First-principles data

r2SCAN+rVV10 run on monoclinic IrAuO4 (P21/c, No. 14) finished: magnetic moment per atom = 0.00 μB/atom
r2SCAN run on triclinic Nb3Ti2C (P-1, No. 2) finished: formation energy from the elements = -0.35 eV per atom
r2SCAN run on tetragonal Mn2MgN2 (P42/nmc, No. 137) finished: rigidity modulus = 45 GPa, Young's modulus = 120 GPa
r2SCAN+rVV10 run on antifluorite Be2C finished: cell volume per atom = 6.7 A^3/atom [experimental value: volume 6.77 Å³/atom (diffraction)]